First-principles data

Within G0W0 with spin-orbit coupling, rhombohedral Ca2LuAsO6 in #148 is found to have a calculated bandgap of 6.40 eV. orthorhombic H3PO2 in #36 was studied in r²SCAN+rVV10, where its calculated bandgap equals 5.36 eV. tetragonal NaPbSeBr in #129 was studied in DD-RSH-CAM with spin-orbit coupling, where its calculated bandgap equals 1.20 eV. tetragonal Li4MnOF4 in #139 was studied in r²SCAN+U, where its calculated bandgap equals 3.15 eV. Within hybrid DFT (HSE06), CaGeO3 wollastonite in #2 is found to have a calculated bandgap of 5.45 eV. orthorhombic Li4ZnO3 in #31 was studied in hybrid DFT (HSE06), where its calculated bandgap equals 4.35 eV. monoclinic Ge3TeI2Br2 in #5 was studied in DFT (r2SCAN), where its calculated bandgap equals 1.54 eV. Within hybrid DFT (HSE06), monoclinic TiOF2 in #9 is found to have a calculated bandgap of 4.81 eV. Measurements on TiOF2 (cubic, Pm-3m) find a band gap of 2.97 eV (powder, UV-Vis diffuse reflectance). Ba2AgSb in Fm-3m was studied in r²SCAN+rVV10, where its calculated bandgap equals 0.42 eV. monoclinic KPO3 in #14 was studied in hybrid DFT (HSE06), where its calculated bandgap equals 7.30 eV. Within hybrid DFT (HSE06), lambda-Ta2O5 is found to have a calculated bandgap of 3.76 eV. Experimentally, Ta2O5 (phase not stated) has a band gap of 4.0 eV (approximate). NaTl3Te4 in I422 was studied in r²SCAN+rVV10, where its calculated bandgap equals 0.37 eV.